First-principles data

DFT-PBEsol run on (100)-oriented Pt2GeSi surface (Pmn21), 5.4 Å thick film finished: work function = 4.86 eV
PBE0@PBE run on (110)-oriented half-Heusler lithium zinc phosphide surface, 14.2 Å thick film finished: ionization energy = 5.01 eV
DFT-PBE run on Sr2MgWO6 (I4/m), (100) surface, 8.4 Å film finished: calculated band gap = 1.91 eV; vs experiment: bulk Sr2MgWO6 (I4/m): optical gap = 3.6 eV (onset of absorption, approximate)
PW91 run on YNi, (001) thin film, ~11 Å thick, outermost Ni replaced by Cr finished: calculated band gap = 0.00 eV
DFT-PBEsol run on Mg2TiSnO6 (R3) (remark: doubtful) finished: hole mass (harmonic mean over directions) = 1.727 m_e
PBE+D3(BJ) run on 2H-WSSe (P63mc) finished: hole mass (harmonic mean over directions) = 0.714 m_e
MACE-MPA-0+D3(BJ) (machine-learned potential) run on TiSiO4 (Cmmm), (010) surface, 15.6 Å film finished: surface energy = 1.21 J/m2
r2SCAN+rVV10 run on AgGaSSe (Cc) finished: calculated smallest direct gap = 1.005 eV; vs experiment: AgGaSSe (alloy, I-42d): band gap = 2.33 eV (nanostructure, UV-vis absorption edge extrapolation)
PET-MAD-S 1.6 (machine-learned potential) run on AlIn2GaTe4 (I222) finished: energy of formation = -0.23 eV/atom
PET-OMat-S (machine-learned potential) run on ferric oxide (R-3c) finished: volume = 10.6 Å³/atom; vs experiment: Fe2O3 (C2/c): volume = 10.07 Å³/atom (293 K, diffraction)
rSCAN run on CrSBr (Pmmn), sheet, 1 layer finished: largest spin moment on one atom = 3.043 μB
PBEsol0 run on GaAl4N5 (R3m) finished: calculated widest gap near the Fermi level = 4.793 eV, calculated gap between filled and empty levels = 4.793 eV
r2SCAN+SOC run on Hg3Li (P63/mmc) finished: density of states within about 0.4 eV of the Fermi level = 0.273 states/eV per atom
DFT-PBEsol run on (001)-oriented Zr3CN2 surface (Immm), 4.9 Å thick film finished: mean distance to the nearest neighbour = 2.230 Å, distance between the film's outermost nuclei = 3.099 Å, shortest distance between two atoms = 2.215 Å
PET-OMat-S+D3(BJ) (machine-learned potential) run on HfNCl (Pmmn) finished: volume = 19.1 Å³/atom
WC run on (11-20)-oriented BeGeAs2 surface (R3m), 7.6 Å thick film (remark: doubtful: it includes the strain energy of another functional's geometry) finished: surface energy = 0.90 J/m2